Computed values

Compound  Space group  System  Theory  Result  expt.
rucklidgeite (PbBi2Te4)  R-3m  -  rVV10  computed smallest direct gap 0.420 eV  -
CuBi3O6  P2/m  -  r2SCAN  computed smallest direct gap 0.797 eV  -
BaNb2O6  P4/mmm  -  LC-ωPBE  computed smallest direct gap 8.420 eV  BaNb2O6 (C2221): band gap = 3.84 eV (powder, diffuse reflectance)
BaAu2SiS3Se  P1  -  PBEsol  computed smallest direct gap 1.040 eV  -
Cd2Ge2P3Sb  C2  -  r2SCAN  computed smallest direct gap 0.656 eV  -
HgCl3  C2  -  DD-r²SCANH  computed smallest direct gap 5.032 eV  -
Ca4AsP11  P1  -2% biaxial strain in the (100) plane  PBEsol  computed smallest direct gap 1.050 eV  -
MgSnZn2Te4  I-4  -  HSE06  computed smallest direct gap 1.846 eV; hole mass (harmonic mean over directions) 0.608 m_e  -